{"compound": "fcc Cu", "system": "ε_biax = +0.75% in the (001) plane", "method": "DFT (PBE)", "volume [Å³/atom]": 12, "experimental value": "unstrained Cu (Fm-3m): volume = 11.58 Å³/atom (diffraction)"}